Q: What does PBE+U give for VLi<sub>2</sub>Na<sub>4</sub>O<sub>5</sub> in Cmcm, #63?
A: The a is 10.34 angstrom, the length of lattice vector b is 5.735 angstrom and the c-axis lattice parameter is 9.973 angstrom.

Experiment gives unstrained SiC (4H, P63mc) a = 3.079, c = 10.073 Å. Experiment gives unstrained SiC (mixed 4H and 6H, P63mc) a density of 3.21 g/cm³ (ceramic, sintered with 1.5 wt% C added, about 0.6 wt% O in powder).
Q: What does PBEsol give for 4H-SiC in P6<sub>3</sub>mc, #186 (-0.5% (0001) biaxial strain)?
A: The a is 3.064 angstrom, the c-axis lattice parameter is 10.09 angstrom, the ρ is 3.245 g/cc, the mean distance to the closest neighbouring atom is 1.879 angstrom, the smallest first-neighbour distance of silicon is 1.877 angstrom and the longest Si bond length in the first coordination shell is 1.894 angstrom.

As measured, unstrained Na0.5Bi0.5TiO3 (alloy, rhombohedral perovskite, R3c) has a density of 6.01 g/cm³ (ceramic, X-ray density, powder XRD Rietveld).
Q: What does LDA give for Ti<sub>2</sub>BiNaO<sub>6</sub> in P4mm, #99 (+1.5% (001) biaxial strain)?
A: The a is 5.464 angstrom, the c-axis lattice parameter is 3.949 angstrom, the ρ is 5.968 g/cc, the mean distance to the closest neighbouring atom is 1.966 angstrom, the smallest first-neighbour distance of sodium is 2.467 angstrom and the longest Na bond length in the first coordination shell is 2.768 angstrom.

Q: What does PBE give for Co<sub>3</sub>NaC in Amm2, #38?
A: The a is 4.848 angstrom, the length of lattice vector b is 5.158 angstrom and the c-axis lattice parameter is 8.911 angstrom.

In the lab, BN (P63/mmc) shows a = 2.5, c = 6.66 Å (hexagonal (h-BN)) and a density of 2.2 g/cm³ (hexagonal).
Q: What does r2SCAN+rVV10 give for h-BN?
A: The a is 2.501 angstrom, the c-axis lattice parameter is 6.532 angstrom, the ρ is 2.329 g/cc, the mean distance to the closest neighbouring atom is 1.444 angstrom and the minimum distance from B to any other atom is 1.444 angstrom.

Q: What does PBE+D3(BJ) give for NbSnTiS<sub>6</sub> in P3m1, #156?
A: The a is 3.459 angstrom, the c-axis lattice parameter is 17.06 angstrom, the ρ is 4.246 g/cc, the mean distance to the closest neighbouring atom is 2.484 angstrom, the smallest first-neighbour distance of tin is 2.526 angstrom and the longest Sn bond length in the first coordination shell is 2.530 angstrom.

Q: What does PBE give for Cu<sub>2</sub>RbKO<sub>3</sub> in R-3m, #166 (at a pressure of 3 GPa)?
A: The a is 6.033 angstrom, the c-axis lattice parameter is 14.30 angstrom, the ρ is 3.311 g/cc, the mean distance to the closest neighbouring atom is 2.136 angstrom and the average distance from the Cu site to its 3 nearest neighbors is 1.811 angstrom.

Task: estimate the r2SCAN result for Ti3Nb2N5 in Immm (+2% biaxial strain in the (001) plane).
Answer: a 3.082 angstrom, length of lattice vector b 4.400 angstrom, c-axis lattice parameter 15.14 angstrom, ρ 6.461 g/cc, mean distance to the closest neighbouring atom 2.142 angstrom and smallest first-neighbour distance of nitrogen 2.126 angstrom

Experiment gives NiCo2S4 (Fd-3m) a = 9.384 Å (powder).
Q: What does r2SCAN give for NiCo2S4 in Fd-3m?
A: The a is 9.295 angstrom, the ρ is 5.041 g/cc and the mean distance to the closest neighbouring atom is 2.182 angstrom.

Task: estimate the r2SCAN result for V<sub>3</sub>GeN in Cmcm, #63 (at a pressure of 5 GPa).
Answer: a 3.004 angstrom, length of lattice vector b 9.910 angstrom, c-axis lattice parameter 7.697 angstrom, ρ 6.943 g/cc, mean distance to the closest neighbouring atom 2.087 angstrom and smallest first-neighbour distance of germanium 2.525 angstrom

When Ti2O3 (R-3c) is measured, a = 5.149, c = 13.642 Å (corundum, 298 K) and the density is 4.6 g/cm³ (trigonal).
Task: estimate the PBEsol result for corundum-type Ti<sub>2</sub>O<sub>3</sub>.
Answer: a 5.044 angstrom, c-axis lattice parameter 13.89 angstrom, ρ 4.679 g/cc, mean distance to the closest neighbouring atom 1.999 angstrom, smallest first-neighbour distance of oxygen 1.999 angstrom and longest O bond length in the first coordination shell 2.057 angstrom

Q: What does r2SCAN give for TiMg<sub>2</sub>GeO<sub>6</sub> in R3, #146?
A: The a is 5.009 angstrom, the c-axis lattice parameter is 13.75 angstrom, the ρ is 4.418 g/cc, the mean distance to the closest neighbouring atom is 1.903 angstrom, the smallest first-neighbour distance of titanium is 1.891 angstrom and the longest Ti bond length in the first coordination shell is 2.065 angstrom.